PET-MAD-S 1.6 (machine-learned potential) run on tetragonal AgHfZrPd [P4mm, tetragonal] finished: V/N = 19 A^3/atom
DFT-r2SCAN run on tetragonal indium phosphide [P42/mnm, tetragonal] finished: V/N = 27 A^3/atom [expt.: InP (F-43m): volume 25.41 Å³/atom (diffraction)]
DFT (LDA) run on tetragonal AgAu [P4/nmm, tetragonal], 4/4 superlattice finished: V/N = 17 A^3/atom
DFT-r2SCAN run on triclinic CoIr2PdSi2Ge2 [P1, triclinic], 2/2 superlattice finished: V/N = 14 A^3/atom
DFT-PBEsol run on tetragonal IrCo2Ni2 [P4/m, tetragonal], 1/1 superlattice finished: V/N = 11 A^3/atom
DFT-PBEsol run on tetragonal Nd2InAl [P4/mmm, tetragonal] finished: V/N = 26 A^3/atom
rev-vdW-DF2 run on monoclinic Mo3WS4Se4 [Pm, monoclinic] finished: V/N = 19 A^3/atom
OFR2 run on BaCaO4 [Cmmm], 1 + 1 superlattice finished: V/N = 14 A^3/atom
PET-OMAD-S (machine-learned potential) run on InAu2Sb [Amm2] finished: V/N = 21 A^3/atom
DFT (LDA) run on NbFeNi2 [P4/mmm] finished: V/N = 11 A^3/atom
rev-vdW-DF2 run on monoclinic SnPtSSe3 [Cm, monoclinic] finished: V/N = 23 A^3/atom
DFT-r2SCAN run on monoclinic Ba3STeSe [P2/m, monoclinic], 1/1 superlattice finished: V/N = 38 A^3/atom